Computed values

When SnSi7 in P-43m (+1.5% uniaxial strain along [110]) is calculated with DFT-LDA, the lowest optical phonon at the zone centre (negative if imaginary) is 98.34 cm⁻¹.
We ran GGA-PBEsol on GaH4Li4 in I4/m and found that its volume is 9.7 Å³ per atom.
When Zr10AlPb6Sn in P-31m (+2.25% uniaxial strain along [11-20], other dimensions held) is calculated with MACE-MPA-0 (machine-learned potential), the energy relative to the unstrained cell is 6.869 meV/atom and the uniaxial stress, positive in tension is 4.103 GPa.
When BeBrCl in Ima2 is calculated with GGA-PBE, the computed smallest direct gap is 5.833 eV.
When C2HfSi in R3m is calculated with GGA-PBE (remark: doubtful), the mean electron mass is 0.48 electron masses.
When ordered InP0.5As0.5 in P3m1 is calculated with GGA-PBE, the volume is 28.3 Å³ per atom.
When beta-Ge3N4 in P63/m (-1% uniaxial strain along [0001]) is calculated with PET-MAD-S 1.6 (machine-learned potential), the volume is 12.2 Å³ per atom.
We ran GGA-PBE on B2Co2FeNi in Fmm2 (-2% biaxial strain in the (100) plane) and found that its computed band gap is 0.00 eV.
When TiCrN2 in R-3m (at 3 GPa) is calculated with GGA-PBEsol, the volume is 8.8 Å³ per atom.
When TiO2 (C2/m) is measured, the band gap is 3.0 eV (TiO2 (B), n-type). We ran GGA-PBE on TiO2(B) in C2/m and found that its computed band gap is 2.70 eV.
We ran PBE+D3(BJ) on W2SeTe3 in P3m1 and found that its energy of formation is -0.17 eV per atom.
When Co6Fe in R-3m (+1.5% biaxial strain in the (0001) plane) is calculated with GGA-PBEsol, the net moment is 1.74 μB per atom.
We ran GGA-PBE on K2NaAlF6 in Fm-3m (+1.5% biaxial strain in the (111) plane, other dimensions held) and found that its energy relative to the unstrained cell is 1.304 meV/atom and its mean in-plane stress, positive in tension is 1.495 GPa.
We ran GGA-PBEsol on O3PbRb2 in Cmcm and found that its energy of formation is -1.28 eV per atom.
Experiment gives Pd (Fm-3m) a Debye temperature of 274 K (compiled low-temperature limit). When palladium is calculated with MEAM (force field), the elastic Debye temperature is 279.3 K.
When AgCuPdSn in F-43m (on the lattice of AgCuNiSn) is calculated with LAK, the density of states within about 0.2 eV of the Fermi level is 0.269 states/eV per atom and the mean Fermi velocity is 12.29 10⁵ m/s.
When tetragonal tungsten disilicide is calculated with WC (remark: doubtful: it includes the strain energy of another functional's geometry), the energy relative to the P6222 structure is -67.58 meV/atom.
We ran PET-OMat-S (machine-learned potential) on O5SnW in Pm and found that its volume is 14.2 Å³ per atom.
We ran GGA-PBEsol on InTe in I4/mcm (remark: doubtful) and found that its lowest optical phonon at the zone centre (negative if imaginary) is -37.17 cm⁻¹.
When Al2BaO6Sn in R32 (at 2.5 GPa) is calculated with WC (remark: doubtful: the gap is so narrow that the bands may be inverted), the hole mass (harmonic mean over directions) is 0.990 m_e.
When a 2D slab of Bi3S2Sb3SeTe6 (+1.6% biaxial strain in its plane) is calculated with GGA-PBEsol (remark: doubtful), the ionization potential is 5.12 eV.
We ran GGA-PBEsol on Ba3ZrTi2O9 in P4mm and found that its lattice constant a is 4.053 Å, its lattice constant c is 12.13 Å, its density is 6.188 g/cm³, its mean distance to the nearest neighbour is 2.145 Å, its shortest distance from Ti to its first shell of neighbours is 1.871 Å and its longest distance from Ti to its first shell of neighbours is 2.057 Å.
Experimentally, unstrained ZnTe (sphalerite, F-43m) has a band gap of 2.25 eV (at Γ). We ran PBE0@PBE on ZnTe in F-43m (+3% uniaxial strain along [110], other dimensions held) and found that its computed band gap is 2.42 eV.
We ran GGA-PBE on CrKSe2 in R-3m and found that its volume is 23.8 Å³ per atom.